{"formula": "GaSc2Ge2", "sg": "#127", "xc": "r2SCAN", "real relative permittivity (n² − k²) at 633 nm": 6.2, "imaginary part of the dielectric constant at a wavelength of 633 nm": 24}
{"formula": "SnZrO4", "sg": "#119", "xc": "r2SCAN", "average Bader volume of Zr [Å³]": 10.6, "average Bader volume of Sn [Å³]": 10.3, "average Bader volume of O [Å³]": 15.9}
{"formula": "SiP", "sg": "#164", "xc": "r²SCAN+SOC", "electronic band gap at the r2SCAN+SOC level [eV]": 0.71, "observed": "SiP (Cmc21): band gap = 1.71 eV"}
{"formula": "moganite (SiO2)", "xc": "r2SCAN", "avg. Bader charge (Si) [e]": 3.36, "avg. Bader charge (O) [e]": -1.68}
{"formula": "La2Zn2Si3", "sg": "Cmcm", "xc": "r2SCAN", "closest Si–Si contact distance [Å]": 2.37, "shortest Zn–Si distance [Å]": 2.45, "shortest La–Zn distance [Å]": 3.13, "shortest La–Si distance [Å]": 3.14}
{"formula": "ZnLi4H6", "sg": "#9", "xc": "r2SCAN", "energy offset between the first and second valence bands [eV]": 0.00}
{"formula": "NiMg31O32", "sg": "#221", "xc": "r²SCAN+U", "Ni-site Vzz [×10²¹ V/m²]": 0.00}
{"formula": "Sr3TeO6", "sg": "#148", "xc": "r2SCAN", "electron effective mass m* [m_e]": 0.53}